Calculated properties

As measured, Cu (Fm-3m) has a work function of 4.5 eV (photoelectric).
Task: estimate the DFT (PBEsol) result for the (775) facet of Cu (copper) [Fm-3m] (unreconstructed, vicinal to (111)) (remark: not checked against measurements).
Answer: work function Φ 4.78 eV

In experiments on ZrSi2 (Cmcm), the work function is 3.95 eV.
Q: What does rev-vdW-DF2 give for the (111) facet of ZrSi$_{2}$ (zirconium disilicide) [Cmcm] (outer planes as cut: Si/Si2/Si/Zr at depths of 0.0/0.8/1.6/1.7 Å, axes: 3.7 × 14.8 × 3.7 Å) (remark: not checked against measurements)?
A: The work function Φ is 4.92 eV.

Task: estimate the RPBE on rescaled PBEsol geometries result for the (5 5 -1) surface of NiAl (nickel monoaluminide) [Pm-3m] (unreconstructed, vicinal to (110), second lowest-energy edge termination in PBEsol at midway chemical potentials, whose least coordinated atom is Ni with 7 neighbours, with 0.5 fewer Al atoms per period than the crystal and its terraces would have) (remark: not checked against measurements).
Answer: work function Φ 4.55 eV

As measured, Rh (Fm-3m) has a work function of 4.98 eV (thermionic).
Q: What does r²SCAN+rVV10 on rescaled PBEsol geometries give for the (354) surface of Rh [Fm-3m] (unreconstructed, vicinal to (111)) (remark: not checked against measurements; run without spin, though a magnetic state lies lower)?
A: The work function Φ is 4.95 eV.

Task: estimate the r2SCAN meta-GGA result for cleavage through a sheet of interstitial B in the (0001) plane of Ru (ruthenium) [P6$_{3}$/mmc] (3.95 B per nm² or 1 per 4 primitive cells of the plane, neutral cell, cut between atomic planes 2.13 Å apart, with B on the relaxed surface after cleaving).
Answer: work function Φ (of the face with B) 5.48 eV

Q: What does optB88-vdW//rev-vdW-DF2 give for the (110) facet of PdAl [P2$_{1}$3] (outer planes as cut: Pd/Pd/AlPd/Al at depths of 0.0/0.3/1.0/1.7 Å) (remark: not checked against measurements)?
A: The work function Φ is 4.75 eV.

Task: estimate the optB88-vdW//rev-vdW-DF2 result for the (011) facet of Rh$_{2}$Si [Pnma] (outer planes as cut: Rh2/Rh2/Rh2/Si2 at depths of 0.0/0.4/1.3/1.4 Å, axes: 5.5 × 3.9 × 7.4 Å) (remark: not checked against measurements).
Answer: work function Φ 5.01 eV

Experimentally, IrSi (Pnma) has a work function of 5.08 eV (photoemission in UHV).
Q: What does r²SCAN+rVV10//rev-vdW-DF2 give for the (111) surface of IrSi [Pnma] (outer planes as cut: Ir/Si2/Ir/Si at depths of 0.0/0.1/0.2/0.5 Å, axes: 5.6 × 3.3 × 6.3 Å) (remark: not checked against measurements)?
A: The work function Φ is 4.97 eV.

Task: estimate the r²SCAN+rVV10 result for the tungsten (110) surface with a quarter of its top-layer atoms replaced by copper (remark: the added element's arrangement is assumed).
Answer: work function Φ 4.79 eV

Experiment gives Mo (Im-3m) a work function of 4.53 eV.
Q: What does LDA on rescaled PBEsol geometries give for the (855) surface of Mo [Im-3m] (unreconstructed, vicinal to (211)) (remark: not checked against measurements)?
A: The work function Φ is 4.31 eV.

Q: What does optB88-vdW//rev-vdW-DF2 give for the (100) facet of CuAl$_{2}$ (copper dialuminide) [I4/mcm] (outer planes as cut: Al2/Cu2/Al2/Al2 at depths of 0.0/1.0/1.9/3.0 Å, axes: 6.0 × 6.0 × 4.9 Å) (remark: not checked against measurements)?
A: The work function Φ is 4.57 eV.

Q: What does RPBE on rescaled PBEsol geometries give for the (335) surface of CoSi2 (fluorite structure, unreconstructed, terrace ending in a whole Si-Co-Si layer, vicinal to (111), lowest-energy edge termination in PBEsol at midway chemical potentials, whose least coordinated atom is Si with 5 neighbours, with 1 more Si atom per period than the crystal and its terraces would have) (remark: not checked against measurements)?
A: The work function Φ is 4.81 eV.

Q: What does r²SCAN+rVV10 on rescaled PBEsol geometries give for the (2 1 -1) surface of WSi$_{2}$ (tungsten disilicide) (C11b structure, unreconstructed, vicinal to (110), third lowest-energy edge termination in PBEsol at midway chemical potentials, whose least coordinated atom is W with 5 neighbours, with 1 fewer Si atom per period than the crystal and its terraces would have) (remark: not checked against measurements)?
A: The work function Φ is 3.80 eV.

Task: estimate the RPBE on r²SCAN+rVV10 geometries result for bare Ni(100).
Answer: work function Φ 4.74 eV

Q: What does RPBE//rev-vdW-DF2 give for the (10-11) facet of WAl$_{5}$ [P6$_{3}$22] (outer planes as cut: Al/Al/W/Al at depths of 0.0/0.3/0.6/1.0 Å) (remark: not checked against measurements)?
A: The work function Φ is 4.01 eV.

Task: estimate the rev-vdW-DF2 result for the (011) facet of RhSi (rhodium silicide) [Pnma] (outer planes as cut: Si2/Si2/Rh2/Rh2 at depths of 0.0/1.1/1.8/2.1 Å, axes: 5.6 × 3.1 × 6.4 Å) (remark: not checked against measurements).
Answer: work function Φ 4.60 eV